| crystal | symmetry | case | theory | result | measured |
|---|---|---|---|---|---|
| calcium disilicide | No. 12 | - | DFT-r2SCAN | lattice parameter a 6.644 angstrom; b 3.836 angstrom; lattice constant c 5.728 angstrom | - |
| Si4Ge3C | P-43m | Al substituting for Si, 1 in 16 | DFT-PBE | lattice parameter a 5.308 angstrom; mean nearest-neighbor distance d$_{NN}$ of the dopant site 2.083 angstrom; relative change in volume per atom 0.513 % | - |
| C15 HfZn$_{2}$ | No. 227 | - | DFT-PBEsol | lattice parameter a 7.226 angstrom | a = 7.32 Å (diffraction) |
| In$_{2}$AlN$_{2}$P | No. 8 | - | DFT-r2SCAN | lattice parameter a 13.16 angstrom; b 3.671 angstrom; lattice constant c 8.699 angstrom; ρ$_{calc}$ 5.178 g/cm3; mean distance to the closest neighbouring atom 2.080 angstrom; β angle of the conventional unit cell 105.5 degrees | - |
| LiB4Ge | Pmmm | - | DFT-PBE | lattice parameter a 3.053 angstrom; b 3.627 angstrom; lattice constant c 5.167 angstrom | - |
| cubic perovskite SrTaO$_{3}$ | No. 221 | - | DFT-r2SCAN | lattice parameter a 4.031 angstrom | SrTaO3 (Pm-3m): a = 4.05 Å (film, 74 nm, FFT of cross-sectional TEM image) |
| cobalt(II,III) oxide | No. 227 | - | DFT-PBEsol | lattice parameter a 7.975 angstrom | a = 8.09 Å (H1_1 (spinel type), diffraction) |
| tetragonal hafnium oxide | - | silicon-on-hafnium substitution (SiHf), on 1 of 8 sublattice sites | DFT-PBEsol | lattice parameter a 3.551 angstrom; lattice constant c 5.021 angstrom; mean distance between the dopant and its 4 nearest neighbours 1.703 angstrom; relative change in volume per atom -2.208 % | - |
| BiNbO4 | P2/c | Mo substituting for Nb, 1 in 4 | DFT-PBE | lattice parameter a 5.287 angstrom; b 5.715 angstrom; lattice constant c 5.400 angstrom; mean distance between the dopant and its 6 nearest neighbours 2.007 angstrom; relative change in volume per atom -0.532 % | - |
| SnSSe | No. 12 | - | PBE+D3(BJ) | lattice parameter a 13.46 angstrom; b 3.752 angstrom; lattice constant c 6.481 angstrom; ρ$_{calc}$ 5.279 g/cm3; mean distance to the closest neighbouring atom 2.632 angstrom; β angle of the conventional unit cell 118.0 degrees | - |
| GeSi9C2 | P3m1 | As substituting for Si (site 2 of 9), 2.78% As | DFT-PBE | lattice parameter a 3.645 angstrom; lattice constant c 18.31 angstrom; mean distance between the dopant and its 4 nearest neighbours 2.391 angstrom; relative change in volume per atom 0.169 % | - |
| GeSi$_{3}$ | No. 31 | +1.5% biaxial strain in the (001) plane | DFT-PBEsol | lattice parameter a 3.940 angstrom; b 7.883 angstrom; lattice constant c 5.432 angstrom | - |